First-principles data

Ag3SF (#146) by HSE06 → clamped-ion dielectric permittivity ε(∞) 5.39, RI 2.32, refractive index anisotropy (Δn) 0.018, below-gap reflectance 0.158, electronic dipole polarizability 13.7 Å³ per formula unit
orthorhombic strontium cerium oxide by HSE06 → clamped-ion dielectric permittivity ε(∞) 4.27, RI 2.07, refractive index anisotropy (Δn) 0.020, below-gap reflectance 0.121, electronic dipole polarizability 9.92 Å³ per formula unit
lithium iodide (#186) by r²SCAN and r²SCAN+rVV10 → clamped-ion dielectric permittivity ε(∞) 3.07, ionic dielectric constant ε_ion 1.69, RI 1.75, refractive index anisotropy (Δn) 0.009, below-gap reflectance 0.075, electronic dipole polarizability 6.25 Å³ per formula unit [experiment: LiI (Fm-3m): refractive index = 1.955 (at 589.3 nm); LiI (phase not stated): electronic permittivity = 3.8 (square of refractive index)]
TaNaN2 (#166) by HSE06 → clamped-ion dielectric permittivity ε(∞) 7.02, RI 2.65, refractive index anisotropy (Δn) 0.965, below-gap reflectance 0.204, electronic dipole polarizability 7.58 Å³ per formula unit
NaH3Se2O6 (P21/c) by r2SCAN (remark: has imaginary modes) → clamped-ion dielectric permittivity ε(∞) 2.80, RI 1.67, refractive index anisotropy (Δn) 0.055, below-gap reflectance 0.063, electronic dipole polarizability 12.8 Å³ per formula unit, maximum polar LO phonon wavenumber 2894 cm^-1
Rb2GeS3 (C2/m) by HSE06 → clamped-ion dielectric permittivity ε(∞) 3.40, RI 1.84, refractive index anisotropy (Δn) 0.138, below-gap reflectance 0.088, electronic dipole polarizability 19.1 Å³ per formula unit
1:2 ordered perovskite barium magnesium tantalum oxide by HSE06 → clamped-ion dielectric permittivity ε(∞) 4.06, RI 2.02, refractive index anisotropy (Δn) 0.020, below-gap reflectance 0.113, electronic dipole polarizability 24.8 Å³ per formula unit
RbCO2N4 (#15) by r2SCAN → clamped-ion dielectric permittivity ε(∞) 3.02, ionic dielectric constant ε_ion 3.50, RI 1.74, refractive index anisotropy (Δn) 0.634, below-gap reflectance 0.073, electronic dipole polarizability 10.9 Å³ per formula unit
Ta3YN6 (#11) by HSE06 → clamped-ion dielectric permittivity ε(∞) 9.96, RI 3.16, refractive index anisotropy (Δn) 0.283, below-gap reflectance 0.269, electronic dipole polarizability 20.3 Å³ per formula unit
t-CPPD (Ca2P2O7·2H2O) by r2SCAN → clamped-ion dielectric permittivity ε(∞) 2.50, ionic dielectric constant ε_ion 3.77, RI 1.58, refractive index anisotropy (Δn) 0.027, below-gap reflectance 0.050, electronic dipole polarizability 14.8 Å³ per formula unit
CdZn4Se5 (R3m) by HSE06 → clamped-ion dielectric permittivity ε(∞) 6.10, RI 2.47, refractive index anisotropy (Δn) 0.014, below-gap reflectance 0.179, electronic dipole polarizability 35.9 Å³ per formula unit
lithium nitridotungstate (#137) by HSE06 → clamped-ion dielectric permittivity ε(∞) 4.38, RI 2.09, refractive index anisotropy (Δn) 0.140, below-gap reflectance 0.125, electronic dipole polarizability 13.6 Å³ per formula unit
marcasite-type sodium hyperoxide by r²SCAN and HSE06 → clamped-ion dielectric permittivity ε(∞) 2.08, ionic dielectric constant ε_ion 2.11, RI 1.44, refractive index anisotropy (Δn) 0.099, below-gap reflectance 0.033, electronic dipole polarizability 2.49 Å³ per formula unit
Mg2OSe (Pmmn) by HSE06 → clamped-ion dielectric permittivity ε(∞) 4.71, RI 2.17, refractive index anisotropy (Δn) 0.124, below-gap reflectance 0.136, electronic dipole polarizability 7.96 Å³ per formula unit
MnFeB2O6 (#2) by HSE06 → clamped-ion dielectric permittivity ε(∞) 4.42, RI 2.10, refractive index anisotropy (Δn) 0.212, below-gap reflectance 0.126, electronic dipole polarizability 11.5 Å³ per formula unit
TaSc3O7 (#20) by HSE06 → clamped-ion dielectric permittivity ε(∞) 4.31, RI 2.08, refractive index anisotropy (Δn) 0.065, below-gap reflectance 0.122, electronic dipole polarizability 16.1 Å³ per formula unit